DFT results

LaZnSi (#109) by rVV10 => density of electronic states g(E) within roughly 0.2 eV on either side of the Fermi level 0.726 states/eV per atom
FeNi$_{5}$Ga$_{2}$ (#139) by PET-OMat-S (machine-learned potential) => cell volume per atom 11.6 Å^3/atom
Mg$_{4}$ZnSe$_{5}$ (#160), +1.5% uniaxial deformation along [1$\bar{1}$00] by MS-PBEl => theoretical band gap E$_{g}$ 2.33 eV
Pt$_{2}$CuSi (#123) by PBEsol => Debye temperature Θ$_{D}$ from the average sound velocity 242.8 K
rock-salt SnTe (Fm-3m), -2.25% uniaxial strain along [001] by PET-MAD-S 1.6 (machine-learned potential) (remark: without LO-TO splitting) => highest-frequency Γ mode without LO–TO splitting 45 1/cm [observed: unstrained SnTe (rock salt, Fm-3m): zone-centre TO phonon = 25.8 cm⁻¹ (4 K)]
CaCuAsN (#129) by PBEsol => cell volume per atom 15.4 Å^3/atom
InBi (indium bismuthide) (#129) by r2SCAN-L => cell volume per atom 31.7 Å^3/atom [observed: volume = 29.88 Å³/atom (diffraction)]
Ba2VO4 (I4/mmm) by PBEsol => density of electronic states g(E) within roughly 0.2 eV on either side of the Fermi level 0.393 states/eV per atom, spin polarization ratio near the Fermi energy 82.85 %, G$_{VRH}$ 55.97 GPa, isotropic Young's modulus in the Voigt–Reuss–Hill (VRH) scheme 144.7 GPa, single-crystal elastic constant C11 209.0 GPa, single-crystal elastic constant C12 86.22 GPa
CsRb$_{2}$InBr$_{4}$ (#10) by HSE06 => heat of formation -1.63 eV atom⁻¹
Pd$_{3}$In (#221) by SevenNet-0 (machine-learned potential) => cell volume per atom 16.6 Å^3/atom
In$_{4}$AlP$_{4}$As (#119) by GFN1-xTB (tight binding) (remark: without LO-TO splitting) => highest-frequency Γ mode without LO–TO splitting 369 1/cm
Sn4PbGeSi2 (I-4) by LDA => heat of formation 0.13 eV atom⁻¹
MgSrNF (#160) by PBEsol => cell volume per atom 17.6 Å^3/atom
Rb$_{2}$NbSeBr$_{4}$Cl (#107) by PBEsol (remark: doubtful) => harmonic average of the effective mass of holes over crystal directions 1.243 mₑ
rock-salt scandium monosulfide, +1.2% uniaxial deformation along [110] by LDA => minimum optical phonon frequency ω$_{min}$ at the Γ point (imaginary modes negative) 335.5 1/cm
Ga$_{3}$AlBN$_{5}$ (#160) by PET-MAD-S 1.6 (machine-learned potential) => cell volume per atom 10.1 Å^3/atom
WVC$_{2}$ (#38) by PBEsol => cell volume per atom 9.7 Å^3/atom
BaAgF$_{6}$ (#166) by PBEsol => density of electronic states g(E) within roughly 0.2 eV on either side of the Fermi level 0.652 states/eV per atom
Sr2BiInS5 (Cmc21) by PBEsol => electron effective mass m* 0.27 mₑ
Ti$_{3}$Ta$_{6}$MoW$_{2}$ (#71) by SOGGA (remark: doubtful: it includes the strain energy of another functional's geometry) => alloy formation enthalpy from the Immm parent compounds TiTa$_{2}$Mo and TiTa$_{2}$W 0.452 meV per atom
antiperovskite Ni$_{3}$ZnC, biaxially strained by -0.8% in the (001) plane by PBEsol+DMFT => maximum long-time d-shell magnetic moment in the paramagnetic phase 0.093 Bohr magnetons, largest instantaneous d-shell magnetic moment 1.019 Bohr magnetons, effective mass enhancement 1.309
Sr$_{2}$Fe$_{2}$OS$_{2}$Cl$_{2}$ (#139) by HSE06 => G$_{VRH}$ 28.00 GPa, isotropic Young's modulus in the Voigt–Reuss–Hill (VRH) scheme 73.15 GPa, single-crystal elastic constant C11 106.4 GPa, single-crystal elastic constant C12 82.68 GPa, single-crystal elastic constant C13 29.34 GPa, single-crystal elastic constant C33 90.42 GPa
In2Al3As3Bi2 (Imm2) by PBEsol => cell volume per atom 28.3 Å^3/atom
Rb$_{2}$SnCl$_{6}$ (rubidium hexachlorostannate) (#164) by PET-OMat-S (machine-learned potential) (remark: without LO-TO splitting) => highest-frequency Γ mode without LO–TO splitting 283 1/cm [observed: Rb2SnCl6 (Fm-3m): highest zone-centre phonon = 318.2 cm⁻¹ (single crystal, 295 K, Raman)]
Ru2Ni (C2/c) by PBEsol (remark: doubtful) => ħω_p (directional average) 3.897 eV
CaCd$_{2}$Ag$_{2}$ (#139), keeping the CaAu$_{2}$Ag$_{2}$ lattice by PBEsol => density of electronic states g(E) within roughly 0.2 eV on either side of the Fermi level 0.454 states/eV per atom, ħω_p (directional average) 6.475 eV, ħω_p,ab 6.325 eV, c-axis Drude plasma frequency 6.767 eV, directionally averaged resistivity–mean free path product 10.63 10⁻¹⁶ Ω m², basal-plane ρλ 10.93 10⁻¹⁶ Ω m²
Ba$_{2}$Zn$_{2}$SiPb (#187) by vdW-DF => minimum optical phonon frequency ω$_{min}$ at the Γ point (imaginary modes negative) 34.97 1/cm
Hf4CuGa (I422), on the lattice of Ta4CuGa by r2SCAN => density of electronic states g(E) within roughly 0.2 eV on either side of the Fermi level 0.983 states/eV per atom
LaYMn$_{2}$Os$_{2}$P$_{4}$ (#21) by rev-vdW-DF2 (remark: doubtful: it includes the strain energy of another functional's geometry) => heat of formation -0.85 eV atom⁻¹
MgZnSn$_{2}$As$_{4}$ (#82) by r2SCAN => theoretical band gap E$_{g}$ 0.60 eV
CsRbK2I4 (P2/m) by LDA => heat of formation -1.79 eV atom⁻¹
WSe$_{3}$ (tungsten triselenide) (#204), biaxially strained by -1% in the (001) plane by PBEsol (remark: without LO-TO splitting) => highest-frequency Γ mode without LO–TO splitting 281 1/cm